Calculated properties

Calculations on the (11-20) surface of ordered AlP₀.₇₅As₀.₂₅ [R3m, no. 160] (5.9-Å-thick slab) with DFT-PBE yield a computed electronic band gap of 0.4 eV.
Calculations on the (010) surface of CrTiO₄ [Cmmm, no. 65] (13.0-Å-thick slab) with DFT-PBE yield a computed electronic band gap of 0.0 eV.
Calculations on scheelite-type VYO₄ with DFT (r2SCAN) yield a computed electronic band gap of 3.1 eV. Experimentally, VYO4 (I41/amd) has a band gap of 3.5 eV.
With optB88-vdW, we obtain for a (001)-oriented film of NiSi (t ≈ 9 Å, outermost Ni atoms replaced with Pt) a computed electronic band gap of 0.0 eV.
Calculations on Al2B3N5 [Imm2] with DFT-PBEsol yield a computed electronic band gap of 2.9 eV.
With HSE06@PBE, we obtain for a freestanding sheet of ordered BiSbSe₁.₅Te₁.₅ [Cm, no. 8] (1 layer thick) a computed electronic band gap of 1.4 eV.
Calculations on the (010) surface of ordered GeSe₀.₅Te₀.₅ [Cm, no. 8] (6.1-Å-thick slab) with HSE06@PBE yield a computed electronic band gap of 1.2 eV.
Calculations on a (110)-oriented film of PtFe (thickness ≈ 8 Å) with vdW-DF-cx yield a computed electronic band gap of 0.0 eV.
With PBE+D3(BJ), we obtain for Si3Ge3N8 [Pm] a computed electronic band gap of 3.1 eV.
Calculations on the (010) surface of Y₃LaO₆ [Cm, no. 8] (3.7-Å-thick slab) with DFT-PBEsol yield a computed electronic band gap of 2.8 eV.
Calculations on the (11-20) surface of Ge3SSeTe [P3m1] (7.9 Å film) with AM05 yield a computed electronic band gap of 0.8 eV.
Calculations on the (110) surface of Ag₂NiPd [Pmmm, no. 47] (6.9-Å-thick slab) with DFT-PBE yield a computed electronic band gap of 0.0 eV.
With r2SCAN+D3(BJ), we obtain for Cd2AsI [P3m1] a computed electronic band gap of 0.1 eV.
Calculations on InOBr [Pmmn, no. 59] with HSE06@PBE yield a computed electronic band gap of 3.1 eV.
With DFT (r2SCAN), we obtain for a (110)-oriented film of VHfO₄ (approximately 7 Å in thickness, {100}-oriented in the parent tetragonal frame, sulfur in place of the outermost oxygen) a computed electronic band gap of 0.0 eV.
With HSE06@PBE, we obtain for a sheet of MoSSe [Pnma] (1 layer) a computed electronic band gap of 2.1 eV. Experiment gives MoSSe (P3m1) an optical gap of 1.78 eV (film, 1 layer, 0 K, photoluminescence of the neutral exciton).
With HSE06@PBE, we obtain for the (010) surface of HfCs₂S₃ [P2₁/m, no. 11] (7.7-Å-thick slab) a computed electronic band gap of 3.6 eV.
With HSE06@PBE, we obtain for AlAgKF₅ [Pmmm, no. 47] a computed electronic band gap of 5.3 eV.
Calculations on the (010) surface of ordered Ge₀.₅Si₀.₅O₂ [P2₁/c, no. 14] (4.4-Å-thick slab) with HSE06@PBE yield a computed electronic band gap of 4.8 eV.
With rVV10, we obtain for a freestanding sheet of InSbSe₃ [R3m, no. 160] (1 layer thick) a computed electronic band gap of 0.7 eV. Measurements on bulk InSbSe3 (α, orthorhombic) find a band gap of 1.1 eV.
With WC, we obtain for the (111) surface of SrH₂ [Fm-3m, no. 225] (10.2-Å-thick slab) a computed electronic band gap of 1.5 eV.
Calculations on a freestanding sheet of 3R-GaSe (1 layer thick) with rSCAN yield a computed electronic band gap of 2.6 eV. When GaSe (R3m) is measured, the band gap is 2.3 eV (film, doped, 3 layers, 77 K, Scanning tunnelling spectroscopy).
With vdW-DF-cx, we obtain for the (111) surface of K2S [Fm-3m] (8.3 Å film) a computed electronic band gap of 2.5 eV.
Calculations on zinc-blende GaP with hybrid DFT (HSE06) yield a computed electronic band gap of 2.3 eV. In experiments on it, the band gap is 2.25 eV (zincblende, indirect).
Calculations on sanmartinite (WZnO₄) with HSE06@PBE yield a computed electronic band gap of 4.7 eV.
With hybrid DFT (HSE06), we obtain for ordered Cd₀.₅Zn₀.₅O [P3m1, no. 156] a computed electronic band gap of 1.4 eV.
With DFT-PBEsol, we obtain for PtAu3Ag [P1] a computed electronic band gap of 0.0 eV.
With DFT-PBE, we obtain for the (100) surface of Ta₆C₅Si [C2/m, no. 12] (4.9-Å-thick slab) a computed electronic band gap of 0.0 eV.
With HSE06@PBE, we obtain for the (110) surface of KCsO [F-43m, no. 216] (4.7-Å-thick slab) a computed electronic band gap of 2.3 eV.
With DFT-PBEsol, we obtain for the (11-20) surface of RbPb2AsBr2 [P-6m2] (4.3 Å film) a computed electronic band gap of 1.4 eV.
With DFT (r2SCAN), we obtain for AlCu [R-3m, no. 166] a computed electronic band gap of 0.0 eV. Experimentally, AlCu (body-centered orthorhombic) has a band gap of 0 eV (metallic, no gap).
With r2SCAN+rVV10, we obtain for a freestanding sheet of MnOF [Pnma, no. 62] (2 ML) a computed electronic band gap of 0.0 eV.